When CeRu2P2 [I4/mmm] is calculated with OFR2, the average volume per atom is 15.8 Å³/atom.
We ran DFT-LDA on cubic MgPo [F-43m] and found that its heat of formation is -0.55 eV/atom.
We ran SCAN on CsTlPdSe2 [Imm2] (remark: doubtful: it includes the strain energy of another functional's geometry) and found that its heat of formation is -0.72 eV/atom.
We ran rVV10 on monoclinic C10H6Ga2F4N4 [C2/m] (+3% [001] uniaxial strain) and found that its average volume per atom is 11.9 Å³/atom.
We ran r2SCAN+D3(BJ) on triclinic C11H7AuIN [P-1] and found that its lowest ω_opt(Γ) (< 0 if imaginary) is 22.07 cm-1.
When cubic Mn4N [Pm-3m] is calculated with DFT (PBEsol) (remark: doubtful), the heat of formation is -0.28 eV/atom. When it is measured, the formation enthalpy is -31.2 kcal/mol (298 K).
When monoclinic La4GeAsTe2 [P2/m] (ε_biax = +1% in the (010) plane) is calculated with PET-MAD-S 1.6 (machine-learned potential), the average volume per atom is 32.8 Å³/atom.
When OsInO4 [P21/c] is calculated with MACE-MPA-0 (machine-learned potential), the lowest ω_opt(Γ) (< 0 if imaginary) is 74.55 cm-1.
When monoclinic SrGaTaO5 [C2/c] (+0.75% [010] uniaxial strain) is calculated with PET-OMat-S (machine-learned potential), the average volume per atom is 14.2 Å³/atom.
We ran LAK on anti-Ruddlesden–Popper Ca4Bi2O and found that its electron effective mass m* is 0.22 mₑ.
We ran r2SCAN+D3(BJ) on monoclinic HgN3 [P2_1/c] and found that its a is 3.515 Å, its cell length b is 12.54 Å, its unit cell dimension c is 6.239 Å, its theoretical density is 6.252 g/cm³, its mean nearest-neighbour (NN) spacing is 1.427 Å and its β (conventional cell) is 110.4 °. In the lab, it shows a = 3.579 Å (diffraction, on the paper's own axes).
We ran PET-OMat-S (machine-learned potential) on monoclinic ordered Mg0.5Hg0.25Zn0.25S [Cm] (ε_biax = -1.5% in the (010) plane) and found that its strain energy Es is 3.170 meV per atom and its average of the two in-plane principal stresses (tension taken as positive) is -1.431 GPa.
When BeP2 [P21/c] (at 10 GPa) is calculated with PBEsol0, the theoretical electronic band gap is 2.24 eV.
When tetragonal TiMnPd6 [P4/mmm] (pressure: 10 GPa) is calculated with r2SCAN meta-GGA, the bulk modulus B0 is 227 GPa.
We ran r2SCAN+rVV10 on monoclinic CoTeCl [C2/m] (remark: doubtful) and found that its hole effective mass (harmonic mean over directions) is 2.584 mₑ.
When orthorhombic Pt2CoSi [Fmmm] is calculated with r2SCAN meta-GGA, the heat of formation is -0.45 eV/atom.